Calculations on the (110) surface plane of In3CuAu2Y2Ca [Amm2, #38] (t_film = 5.4 Å) with r2SCAN yield a surface energy of 1.15 J/m2. Calculations on a neutral O vacancy (site 4 of 9) in Y4Al2O9 [P21/c] (60-atom cell) with HSE06 yield a largest shift of a host atom of 0.182 Å. With PBEsol, we obtain for Sn3Co2Y3 [C2/m, #12] a lowest optical phonon at the zone centre (negative if imaginary) of 63.62 cm⁻¹. Calculations on the (10-10) surface plane of SnCdYb [P-62m, #189] (t_film = 6.5 Å) with HSE06 yield a work function of 3.45 eV. With r2SCAN, we obtain for neutral antisite calcium on the zinc sublattice (8-fold site) in Zn6Au3Ca2 [P31m, #157] (relative to the pure elements, supercell of 33 atoms) (remark: doubtful) a formation energy of 0.69 eV. Calculations on an atomically thin sheet of InGeS3 [P-31m, #162] (N = 2 layers) with LDA yield a computed band gap of 1.36 eV. Calculations on HfSnO4 [I41/amd] with rSCAN (remark: doubtful: it includes the strain energy of another functional's geometry) yield a formation energy of -2.64 eV/atom. With MACE-MPA-0 (machine-learned potential), we obtain for Sn2Ag2Ba3 [C2/m, #12] (remark: without LO-TO splitting) a highest zone-center phonon of 118 cm-1. With PBEsol, we obtain for CuSc2Ge2 [C2/m, #12] a bulk modulus of 108 GPa. Calculations on zirconium substituting for strontium in cubic TiSrO3 (1/8 substitution) with r²SCAN+D3(BJ) (remark: doubtful: the moment doesn't fit the electron count, so bands are partly filled on this k-mesh) yield a net spin moment of the cell of 0.667 μB and a largest spin moment on one atom of 0.386 μB. Calculations on neutral antisite tin on the selenium sublattice (7-fold site) in Sn2SrCs2Se4 [C2/m, #12] (relative to the pure elements, supercell of 27 atoms) with PET-OMat-S+D3(BJ) (machine-learned potential) yield a formation energy of 3.38 eV. Calculations on Ca2SnO4 [I4/mmm] with HSE06 yield a volume of 13.7 Å³/atom. Measurements on Ca2SnO4 (Pbam) find a volume of 13.02 Å³/atom (diffraction). Calculations on Ta4C2Se3S [Pm, #6] with r²SCAN+D3(BJ) yield a density of 9.965 g/cm³, a mean distance to the nearest neighbour of 2.365 Å, a lattice constant a of 5.729 Å, a lattice constant b of 3.305 Å, a lattice constant c of 9.151 Å and a β of the conventional cell of 102.1 °. Calculations on Au substituting for Pt in Tb2PtAl6Si4 [R-3m] (1 in 4) with PBEsol yield a substitution energy of 1.43 eV. With PET-OMAD-S (machine-learned potential), we obtain for orthorhombic MgGeN2 [Pna21] a volume of 11.8 Å³/atom. With HSE06, we obtain for the (110) surface plane of GaInTi4 [C2/m, #12] (t_film = 11.4 Å) a computed band gap of 0.00 eV.